Simulation summary

compound  space group  system  experimental value  method  remark  result
Pt2Li3  #139  -  -  LDA  -  electronic DOS in a window of about ±0.2 eV centered on the Fermi energy 0.399 states/eV per atom
InGaSSe  -  sheet, +0.75% biaxial strain in its plane  -  GLLB-SC  -  calculated minimum direct energy gap 3.341 eV
Sb2Se2Te  #166  +1% uniaxial strain along [0001]  unstrained Sb2Se2Te (R3m): volume = 28.79 Å³/atom (diffraction)  rVV10  -  mean atomic volume 30.2 Å³ per atom
PdAu6In2  C2/m  -  -  SevenNet-l3i5 (machine-learned potential)  -  G_VRH 7.33 GPa; Young's modulus (Voigt–Reuss–Hill average) 21.53 GPa; ν_VRH 0.469; longitudinal wave velocity of the polycrystalline aggregate 2.877 km s⁻¹; polycrystalline transverse sound velocity 0.698 km s⁻¹; Debye temperature from elastic constants 89.52 K
Ta2CuCS2  #156  -  -  OFR2  -  electronic DOS in a window of about ±0.2 eV centered on the Fermi energy 0.237 states/eV per atom
NiTi  P-3  -  a = 7.341, c = 5.27 Å (diffraction); NiTi (austenite, Pm-3m): density = 6.45 g/cm³ (typical value for wire)  r²SCAN  -  lattice parameter along the a axis 7.212 Å; lattice parameter c 5.329 Å; density ρ 6.634 g/cm^3; mean nearest-neighbour distance 2.464 Å; shortest Ti–neighbor distance in the first coordination shell 2.387 Å; largest Ti–ligand distance in the first coordination shell 3.209 Å
CaHfPb2O6  #216  -  -  SCAN  -  mean atomic volume 14.3 Å³ per atom
UMn2Ge2  #139  +1.2% biaxial strain in the (001) plane  unstrained UMn2Ge2 (I4/mmm): saturation moment per atom = 1.23 μB (single crystal, pulsed-field magnetisation along the easy c axis)  HLE17  doubtful  magnetization M 0.77 Bohr magnetons per atom